Mg₂Si [Fm3̄m, No. 225] | HSE | calculated minimum direct energy gap 2.56 eV [lab value: smallest direct gap = 2.17 eV]
CrOCl [Pmmn, No. 59] | vdW-DF-cx, Reuss's bound, as under hydrostatic pressure | bulk modulus 17 GPa [lab value: bulk modulus = 29 GPa (orthorhombic FeOCl-type layered ambient phase, single crystal, single-crystal x-ray diffraction in diamond anvil cell)]
Cr2O3 [R-3c] | DFT-LDA | elastic tensor component C33 396 GPa | elastic tensor component C44 172 GPa | elastic tensor component C66 64.3 GPa [lab value: C33 = 362 GPa (eskolaite, 298 K), C44 = 159 GPa (single crystal)]
K₄Nb₆O₁₇ [Pna2₁, No. 33] | r²SCAN | ΔH_f -2.81 eV/atom
AlB2-type ScB₂ [P6/mmm, No. 191] | r²SCAN | lattice constant a 3.143 angstrom | lattice parameter c 3.524 angstrom [lab value: a = 3.146, c = 3.517 Å (AlB2 type)]
neighborite (NaMgF₃) | PBEsol, Reuss's bound at 300 K, on the crystal relaxed again in that | bulk modulus 65 GPa [lab value: bulk modulus = 81 GPa (orthorhombic perovskite, powder, XRD equation of state)]
kieserite-type FeSO₄·H₂O | PBE0 | calculated minimum direct energy gap 5.16 eV
Pd2ZrGa [Fm-3m] | vdW-DF2 | ΔH_f -0.60 eV/atom
C40 VSi₂ | revTPSS | lattice constant a 4.517 angstrom | lattice parameter c 6.325 angstrom [lab value: a = 4.562 Å (hexagonal)]
wulfenite (PbMoO4) [I41/a] | BEEF-vdW | elastic tensor component C33 79.7 GPa | elastic tensor component C44 22.8 GPa | elastic tensor component C66 30.9 GPa [lab value: C33 = 95.2 GPa (experiment of Gabrielyan 1975), C44 = 26.4 GPa (wulfenite, single crystal, 298 K), C66 = 33.7 GPa (single crystal)]
La5Ge3 [P63/mcm] | BEEF-vdW, with its ensemble's spread | ΔH_f -0.69 eV/atom
CrSi [P2₁3, No. 198] | BLYP | V/N 12.7 Å3/atom [lab value: volume = 12.33 Å³/atom (diffraction)]
LiOH [P4/nmm, No. 129] | vdW-DF3-opt2 | ΔH_f -1.64 eV/atom [lab value: formation enthalpy = -487.2 kJ/mol, or -1.683 eV/atom (tetragonal, 298 K)]
GdIn₃ [Pm3̄m, No. 221] | BLYP | spin moment per Gd atom 6.98 μB
TlAgSe₂ [P3̄1m, No. 162] | DFT-LDA (remark: it relaxed far from the starting structure) | V/N 26.3 Å3/atom [lab value: volume = 28.01 Å³/atom (diffraction)]
cubic diamond (C) | r2SCAN0 (remark: without LO-TO splitting) | highest-frequency Γ mode without LO–TO splitting 1390 cm-1 [lab value: highest zone-centre phonon = 1332 cm⁻¹ (diamond, single crystal, Raman)]
MnP-type PdGe [Pnma] | MS2 | V/N 15.8 Å3/atom [lab value: volume = 15.75 Å³/atom (diffraction)]
jeppeite (K₂Ti₆O₁₃), r2SCAN-optimized structure | DD-r2SCANH | calculated band gap 5.17 eV [lab value: band gap = 3.5 eV (powder)]
GdScS₃ [Pnma, No. 62] | BEEF-vdW | lattice constant a 7.084 angstrom | cell parameter along the b axis 9.608 angstrom | lattice parameter c 6.470 angstrom [lab value: a = 7.036, b = 9.457, c = 6.383 Å (diffraction, on the paper's own axes)]
IrSe2 [Pnma] | r2SCAN+D4 | calculated band gap 0.25 eV [lab value: optical gap = 1.0 eV (298 K, approximate)]
α-Na₂B₄O₇ | HSE | lattice constant a 6.554 angstrom | cell parameter along the b axis 8.697 angstrom | lattice parameter c 10.533 angstrom | unit-cell parameter α 93.18 ° | unit cell parameter beta 94.45 ° | γ 90.75 °
fluorite-type SrF₂ | r2SCANh (remark: of the electrons alone, at long wavelengths) | index of refraction 1.45 | linear birefringence 0.000 [lab value: refractive index = 1.44 (nominal over transparency range)]
In₂Te₃ [Imm2, No. 44], r2SCAN+rVV10 optimized structure | CAM-B3LYP | calculated minimum direct energy gap 3.33 eV [lab value: In2Te3 (F-43m): smallest direct gap = 1.14 eV (298 K)]
orthorhombic CaZrO₃ [Pnma, No. 62] | HSEsol | lattice constant a 5.718 angstrom | cell parameter along the b axis 7.942 angstrom | lattice parameter c 5.532 angstrom [lab value: a = 5.761, b = 8.021, c = 5.594 Å (on the paper's own axes)]